| Formula | Space group | System | Theory | Remark | Result | experiment |
|---|---|---|---|---|---|---|
| TlBiTe<sub>2</sub> | R-3m | - | LAK | - | enthalpy of formation -0.31 eV per atom | - |
| Ba<sub>3</sub>Dy<sub>2</sub>P<sub>4</sub>S<sub>16</sub> | Pbcn | at the r²SCAN equilibrium geometry | r2SCANh | 4f levels left out | calculated minimum direct band gap 3.38 eV | - |
| alpha-Zr | P6<sub>3</sub>/mmc | - | SCAN | - | longitudinal elastic wave velocity 4.75 km s⁻¹; transverse elastic wave velocity 2.43 km s⁻¹; θ<sub>Debye</sub> 282 K | longitudinal speed of sound = 4.65 km/s (polycrystal, 293 K), transverse speed of sound = 2.261 km/s, Debye temperature = 291 K (calorimetric, low-temperature limit) |
| D024 TiPd<sub>3</sub> | P6<sub>3</sub>/mmc | - | PBE | - | unit-cell parameter c 9.065 Å | a = 5.49, c = 8.98 Å (DO24) |
| olivine Cd<sub>2</sub>GeO<sub>4</sub> | - | - | HSEsol | - | lattice parameter a 11.095 Å; cell parameter along the b axis 6.528 Å; unit-cell parameter c 5.172 Å | a = 11.12, b = 6.57, c = 5.19 Å (diffraction, on the paper's own axes) |
| TaCl3 | C2/m | - | BLYP | it relaxed far from the starting structure | magnetization M 0.00 μB/atom | - |
| CeRhAs | Pnma | - | MS2 | - | volume per atom 18.9 Å^3/atom | volume = 19.92 Å³/atom (diffraction) |
| pyrite-type PtSb<sub>2</sub> | Pa-3 | - | r2SCAN | - | bulk elastic modulus 117 GPa | - |
| Yb | Fm-3m | - | revPBE | - | lattice parameter a 5.327 Å | a = 5.46 Å (fcc, 298 K) |
| otavite (CdCO<sub>3</sub>) | - | - | r2SCAN | - | elastic stiffness c44 36.0 GPa; elastic stiffness c66 46.4 GPa | - |
| double perovskite Ba<sub>2</sub>YbTaO<sub>6</sub> | - | - | r2SCAN+D4 | - | lattice parameter a 8.384 Å | a = 8.39 Å (diffraction) |
| Na<sub>2</sub>ZnGe<sub>2</sub>Se<sub>6</sub> | I4/mcm | - | optB86b-vdW | - | volume per atom 25.8 Å^3/atom | volume = 25.62 Å³/atom (293 K, diffraction) |
| LuAu<sub>2</sub> | I4/mmm | - | PBEsol | - | enthalpy of formation -0.87 eV per atom | - |
| 1T-CrTe<sub>2</sub> | - | - | PBEsol | - | enthalpy of formation -0.15 eV per atom | - |
| pyrite-type NiSe<sub>2</sub> | Pa-3 | - | revTPSS | - | enthalpy of formation -0.23 eV per atom | formation enthalpy = -108.9 kJ/mol (298 K, quoted from Gmelin's Handbook of Inorganic Chemistry) |
| Lu5Ge3 | P63/mcm | - | HSE06+D3 | - | volume per atom 22.1 Å^3/atom | - |
| 1T-ZrSe<sub>2</sub> | - | - | PBEsol | - | calculated minimum direct band gap 1.01 eV | smallest direct gap = 1.61 eV |
| GdPt | Pnma | - | BLYP | in its own antiferromagnetic order | magnetization M 0.00 μB/atom | saturation moment per atom = 3.35 μB (polycrystal, 4.2 K, spontaneous magnetization) |
| spinel CdIn<sub>2</sub>O<sub>4</sub> | Fd-3m | at the r²SCAN equilibrium geometry | HLE17 | - | calculated band gap 2.11 eV | - |
| rocksalt SrSe | Fm-3m | cell and ions relaxed in r2SCAN+rVV10 | HSE06 | on the structure from r²SCAN+rVV10 | electronic dielectric constant 4.67 | electronic permittivity = 4.9 (rock-salt) |
| monticellite (CaMgSiO<sub>4</sub>) | - | - | HSE06 | - | enthalpy of formation -3.07 eV per atom | formation enthalpy = -2253.1 kJ/mol (monticellite, 298 K) |
| CaZn<sub>2</sub> | Imma | - | RPBE | - | enthalpy of formation -0.29 eV per atom | formation enthalpy = -22.5 kcal/mol (298 K) |
| Na<sub>2</sub>MnGe<sub>2</sub>Se<sub>6</sub> | I4/mcm | - | r2SCAN+D4 | - | volume per atom 26.1 Å^3/atom | volume = 26.19 Å³/atom (153 K, diffraction) |
| Cs<sub>3</sub>Cu<sub>2</sub>I<sub>5</sub> | Pnma | cell and ions relaxed in r2SCAN+rVV10 | r2SCAN0 | - | calculated band gap 4.87 eV | band gap = 3.8 eV (single crystal) |